PBE+D3(BJ) gives trigonal TiPt3SSe7 (P3m1) ((11-20) in-plane biaxial strain of +2.4%) a calculated E_gap of 0.00 eV.
When Fe0.5Ni0.5 (alloy, Fm-3m) is measured, the saturation moment per atom is 1.69 μB (experimental value quoted from Swartzendruber et al.). LDA predicts that rhombohedral NiFe (R-3m) has a net magnetic moment μ of 1.55 μB per atom.
Measurements on Gd2Pd2Pb (P4/mbm) find a volume of 22.54 Å³/atom (diffraction). PBE+U predicts that Gd2Pd2Pb (P4/mbm) has a V/N of 23.5 Å³/atom.
PBEsol gives rhombohedral Li2VNbO6 (R3) a formation energy of -2.49 eV atom⁻¹.
PBE gives monoclinic TiPtNi2Si4 (Pm) ((001) in-plane biaxial strain of -0.8%) a V/N of 13.9 Å³/atom.
PET-OMAD-S (machine-learned potential) gives rhombohedral Al4PAsSb2 (R3m) a V/N of 25.2 Å³/atom.
PET-OMat-S (machine-learned potential) gives trigonal Sn2Si (P3m1) a V/N of 30.8 Å³/atom.
PBE gives trigonal MnNbAs2 (P-3m1) ((0001) in-plane biaxial strain of +1%) (remark: doubtful: it relaxed to a cell whose proportions differ from the given one's by over 8%) a net magnetic moment μ of 0.88 μB per atom.
PBE predicts that a 2D sheet of WMoS3Se has an average in-plane Young's modulus of the sheet of 125.3 N/m.
SevenNet-0 (machine-learned potential) predicts that trigonal CuZn2O3 (P3m1) has an arithmetic mean of the Voigt and Reuss shear moduli of 27.89 GPa, a polycrystalline Young's modulus (Hill) of 77.96 GPa, an elastic modulus C11 of 170.7 GPa, an elastic modulus C12 of 121.4 GPa, an elastic modulus C13 of 96.57 GPa and an elastic modulus C33 of 173.7 GPa.
Experiment gives Ni (Fm-3m) a bulk modulus of 187.6 GPa (0 K). PBEsol predicts that fcc Ni has a B_0 of 231 GPa.
PBEsol gives Mg6SnSb (Amm2) (remark: doubtful) a density of electronic states g(E) within roughly 0.2 eV on either side of the Fermi level of 0.419 states/eV per atom.
vdW-DF gives trigonal WTaSeTe3 (P3m1) a density of electronic states g(E) within roughly 0.2 eV on either side of the Fermi level of 0.617 states/eV per atom.
RPBE predicts that rhombohedral CoMnO2 (R-3m) has a density of electronic states g(E) within roughly 0.2 eV on either side of the Fermi level of 0.948 states/eV per atom, an avg. Fermi velocity v_F of 0.846 10⁵ m/s, a spin polarization near E_F of 100 % and a highest spin moment of any atom of 4.397 Bohr magnetons.
PBEsol predicts that monoclinic Cd2Zn6S6TeSe (Pm) ((100) in-plane biaxial strain of +1%) has a V/N of 22.3 Å³/atom.
vdW-DF predicts that trigonal ordered Sb2Se0.5S0.5 (P-3m1) has a V/N of 31.3 Å³/atom.
As measured, GaN (wurtzite, P63mc) has a hole mass of 0.8 m_e (approximate). LDA gives hexagonal GaN (P63/mmc) (remark: doubtful) a direction-averaged hole mass m_h (harmonic mean) of 1.617 m₀.
vdW-DF-cx gives KLaSn2O6 (P4/mmm) an average electron effective mass of 0.19 m₀.
When TiSe2 (P-3m1) at ambient pressure is measured, the volume is 21.60 Å³/atom (diffraction). PBEsol gives tetragonal TiSe2 (P42/nmc) (at 8 GPa) a V/N of 19.1 Å³/atom.
PBEsol gives cubic NdFeS3 (Pm-3m) a net magnetic moment μ of 1.19 μB per atom.
r²SCAN+D3(BJ) predicts that cubic Li2AuSn (F-43m) has a density of electronic states g(E) within roughly 0.2 eV on either side of the Fermi level of 0.238 states/eV per atom and an avg. Fermi velocity v_F of 11.03 10⁵ m/s.
PBEsol predicts that rhombohedral ordered Sc0.5In0.5N (R-3m) ((10-10) in-plane biaxial strain of +2%) has a strain along the (10-10) plane normal of -1.153 %.
PBEsol predicts that trigonal HfSi3O8 (P3) (at 1.5 GPa) has an average electron effective mass of 0.60 m₀.
PBEsol predicts that tetragonal Ti2Ga2SnGe (P4mm) (ε_biax = -3.6% in the (001) plane, all other strains zero) has a calculated E_gap of 0.00 eV.